First-principles data

Q: What does PBEsol give for TiSi3C4 (P-4m2) (remark: doubtful)?
A: The me* is 0.37 m₀.

Task: estimate the r2SCAN+rVV10 result for Ni2Te (Cmcm).
Answer: length of lattice vector a 3.600 Å, lattice constant b 15.81 Å, cell parameter along the c axis 3.639 Å, density 7.856 g/cc, mean NN distance 2.459 Å and d_min(Te–first shell) 2.457 Å

Q: What does PET-OMat-S (machine-learned potential) give for NbPd4 (I4/m) (-1% biaxial strain in the (001) plane) (remark: without LO-TO splitting)?
A: The highest optical phonon frequency at Γ is 194 cm⁻¹.

Task: estimate the WC result for CaCO3 (Imm2).
Answer: calculated band gap Eg 4.79 eV

Task: estimate the r2SCAN result for PbSe2 (Pa-3).
Answer: lowest ω_opt(Γ) (< 0 if imaginary) 17.73 cm⁻¹

Task: estimate the HSE06 result for ZrHf2Te3H6 (Cm).
Answer: calculated band gap Eg 0.67 eV

Q: What does PET-MAD-S 1.6 (machine-learned potential) give for GaHgSbTe (R3m)?
A: The GH is 19.15 GPa, the VRH Young's modulus is 50.08 GPa, the elastic tensor component C11 is 68.38 GPa, the elastic tensor component C12 is 27.28 GPa, the elastic tensor component C13 is 28.23 GPa and the elastic tensor component C33 is 88.83 GPa.

Q: What does LDA+SOC give for NbHfC2 (R-3m)?
A: The average DOS within approximately ±0.2 eV of the Fermi level is 0.326 states/eV per atom and the average Fermi velocity is 6.156 10⁵ m/s.

Q: What does r2SCAN+D3(BJ)-ATM give for Ga3AlP3As (Pmm2)?
A: The mean atomic volume is 20.7 A^3/atom.

Q: What does r2SCAN give for NiFe2W (P4/mmm) (external pressure of 7.5 GPa)?
A: The lowest ω_opt(Γ) (< 0 if imaginary) is 167.1 cm⁻¹.

Q: What does HSE06 give for ZnMo2 (P-3m1)?
A: The lowest ω_opt(Γ) (< 0 if imaginary) is 128.8 cm⁻¹.

Q: What does PBEsol give for Hf6N2O (P-31m) (external pressure of 2.5 GPa) (remark: without LO-TO splitting)?
A: The highest optical phonon frequency at Γ is 543 cm⁻¹.

Task: estimate the PBEsol result for RbKSe (P4/nmm).
Answer: heat of formation -1.05 eV atom⁻¹

Task: estimate the BEEF-vdW result for cubic NbC (+1.5% strain applied along the [111] axis).
Answer: mean atomic volume 11.4 A^3/atom
In experiments on unstrained NbC (Fm-3m), the volume is 11.16 Å³/atom (diffraction).

Task: estimate the OFR2 result for LuTe (P4/nmm).
Answer: average DOS within approximately ±0.2 eV of the Fermi level 0.501 states/eV per atom and average Fermi velocity 5.206 10⁵ m/s

Task: estimate the SCAN+rVV10 result for La3Y3InGa2Ge3 (C2).
Answer: average DOS within approximately ±0.4 eV of the Fermi level 0.679 states/eV per atom